{"formula": "orthorhombic tungsten titanium oxide WTiO₄(1 0 0) surface", "sg": "Imm2", "case": "6.0-Å-thick slab", "xc": "PBEsol", "surface energy [J/m2]": 0.63}
{"formula": "2H-AgInO2", "sg": "P63/mmc", "case": "Pb substituting for In, 1 in 8", "xc": "PET-MAD-S 1.6 (machine-learned potential)", "substitutional energy [eV]": 2.40}
{"formula": "rhombohedral intermetallic Ir₄Cd(101̄1) surface", "sg": "R3̄m", "case": "7.1-Å-thick slab", "xc": "PBEsol", "surface energy [J/m2]": 2.49}
{"formula": "orthorhombic tantalum niobium phosphide TaNb₅P₆(0 1 0) surface", "sg": "Imm2", "case": "15.1-Å-thick slab", "xc": "PBE", "mean nearest-neighbour (NN) spacing [angstrom]": 2.499, "distance between the top and bottom atomic planes of the slab [angstrom]": 13.40, "shortest nearest-neighbor distance [angstrom]": 2.397}
{"formula": "TaSiC2", "sg": "P3m1", "case": "neutral Si-on-Ta antisite (site 1 of 3), 36-atom cell", "xc": "PBEsol", "density of states N(E) averaged over approximately EF ± 0.4 eV [states/eV per atom]": 0.336}
{"formula": "monoclinic ordered Sc₀.₅Al₀.₅BN₂", "sg": "Pm", "xc": "r2SCAN", "CBM effective mass [m_0]": 1.96}
{"formula": "rhombohedral ordered Na₀.₅Li₀.₅NbO₃", "sg": "R3", "case": "neutral sodium on the niobium site (Na_Nb) (site 2 of 2), 40-atom supercell", "xc": "LDA", "total spin moment ms of the cell [μ_B]": 4, "maximum local spin moment [μ_B]": 0.600}
{"formula": "tetragonal strontium scandium sulfide Sr₃Sc₂S₆", "sg": "I4/mmm", "xc": "PET-MAD-S 1.6 (machine-learned potential)", "V/N [Å³ per atom]": 25.7}
{"formula": "orthorhombic ordered W₀.₅Mo₀.₅Ge₀.₅Si₁.₅(0 1 0) surface", "sg": "Amm2", "case": "6.9-Å-thick slab", "xc": "PBEsol", "remark": "doubtful: it includes the strain energy of another functional's geometry", "surface energy [J/m2]": 2.33}
{"formula": "gallium telluride GaTe", "case": "two-dimensional structure", "xc": "PBE", "ionization potential (IP) [eV]": 5.31}
{"formula": "B2PN", "case": "sheet", "xc": "PBE", "ionization potential (IP) [eV]": 4.91}
{"formula": "tetragonal ordered Mg₀.₅Zn₀.₅O", "sg": "P4/mmm", "case": "neutral magnesium-site vacancy (V_Mg), biaxially strained by +3% in the (001) plane, cell of 32 atoms", "xc": "PBE", "remark": "doubtful: the moment doesn't fit the electron count, so bands are partly filled on this k-mesh", "total spin moment ms of the cell [μ_B]": 0.558, "maximum local spin moment [μ_B]": 0.037}
{"formula": "orthorhombic indium gallium aluminum antimonide InGaAlSb₃(1 0 0) surface", "sg": "Imm2", "case": "8.9-Å-thick slab", "xc": "PBEsol", "mean nearest-neighbour (NN) spacing [angstrom]": 2.681, "distance between the top and bottom atomic planes of the slab [angstrom]": 7.302, "shortest nearest-neighbor distance [angstrom]": 2.627}
{"formula": "ZrSnS2Se2", "sg": "Pm", "case": "neutral Sn-on-Se antisite (next to 2 Sn and 1 Zr), 24-atom cell", "xc": "PBE+D3(BJ)", "computed highest occupied to lowest unoccupied eigenvalue gap [eV]": 0.000}
{"formula": "ZrTi3O8", "sg": "I-42m", "xc": "PET-MAD-S 1.6 (machine-learned potential)", "remark": "doubtful: the cell and its end members may not have kept one structure", "E_mix (ref. ZrO₂ and TiO₂, both P42/nmc) [meV per atom]": -4.375}
{"formula": "B1 ScN(0 0 1) surface", "case": "11.2-Å-thick slab", "xc": "PET-OMAD-S (machine-learned potential)", "surface energy [J/m2]": 1.36}
{"formula": "tantalum oxide Ta₂O₅", "case": "(010) thin film, thickness t ≈ 13 Å", "xc": "PBEsol", "unit-cell parameter a [angstrom]": 3.845, "unit cell dimension b [angstrom]": 3.867, "mean nearest-neighbour (NN) spacing [angstrom]": 1.929, "thickness excluding van der Waals radii [angstrom]": 11.01}
{"formula": "orthorhombic GeS", "sg": "Pnma", "case": "two-dimensional structure, N = 3 layers", "experiment": "GeS (Pnma): electron affinity 4.11 eV (photoemission ionisation energy minus band gap)", "xc": "vdW-DF-C09", "conduction band minimum below the vacuum level [eV]": 3.73}
{"formula": "orthorhombic ordered CdS₀.₈Se₀.₂(1 0 0) surface", "sg": "Imm2", "case": "6.2-Å-thick slab", "xc": "PBEsol+D3", "conduction band minimum below the vacuum level [eV]": 4.17}
{"formula": "tetragonal niobium tungsten chromium phosphide NbW₂CrP₂(1 1 0) surface", "sg": "P4mm", "case": "9.0-Å-thick slab", "xc": "PBE+rVV10L", "remark": "doubtful: it includes the strain energy of another functional's geometry", "surface energy [J/m2]": 1.96}
{"formula": "orthorhombic HgMg₂SeTe₂(1 0 0) surface", "sg": "Imm2", "case": "6.7-Å-thick slab", "xc": "PBE", "conduction band minimum below the vacuum level [eV]": 3.75}
{"formula": "HfSnO4", "sg": "P-3m1", "case": "Cl substituting for O (next to 3 Sn), 1 in 16", "xc": "r²SCAN+rVV10", "remark": "doubtful: it includes the strain energy of another functional's geometry", "substitutional energy [eV]": 2.68}
{"formula": "ordered Hf₀.₅Zr₀.₅O₂", "case": "(010) thin film, ca. 10 Å thick, in the ordered crystal's own setting, outermost O sites occupied by Se", "xc": "HSE06@PBE", "computed E_gap [eV]": 3.10}
{"formula": "C40 CrSi₂(0001) surface", "case": "6.3-Å-thick slab", "xc": "optB86b-vdW", "surface energy [J/m2]": 2.22}